Computed values

Crystal	Space group	Case	Method	Result	experiment
Pt2Si	I4/mmm	-	WC	atomic volume 15.4 Å3/atom	volume = 15.49 Å³/atom (diffraction)
CIn₂Te	R3m	+2% biaxial strain in (0001), no Poisson relaxation	MACE-MPA-0 (machine-learned potential)	ΔE vs. the undeformed cell 6.247 meV atom⁻¹; average of the two in-plane principal stresses (tension taken as positive) 1.911 GPa	-